Benchmark for Ba3SrNb2O9 (P63/mmc)

Lattice constant c
- calculated, DFT (PBEsol): 15.86 Å
- calculated, DFT (PBE): 16.01 Å
- calculated, r2SCAN meta-GGA: 15.9 Å
- expt.: 15.38 Å (diffraction)

Lattice constant a
- calculated, DFT (PBE): 6.068 Å
- calculated, r2SCAN meta-GGA: 6.021 Å
- calculated, DFT (PBEsol): 5.988 Å
- expt.: 6.064 Å (diffraction)

Volume
- calculated, CHGNet 0.3.0 (machine-learned potential): 17.28 Å³/atom
- calculated, SevenNet-l3i5 (machine-learned potential): 17.3 Å³/atom
- calculated, PET-OMat-S (machine-learned potential): 17.28 Å³/atom
- calculated, DFT (PBEsol): 16.32 Å³/atom
- calculated, DFT (PBE): 17.02 Å³/atom
- calculated, r2SCAN+rVV10: 16.39 Å³/atom
- calculated, PET-OMat-S+D3(BJ) (machine-learned potential): 16.88 Å³/atom
- calculated, r2SCAN meta-GGA: 16.61 Å³/atom
- expt.: 16.33 Å³/atom (diffraction)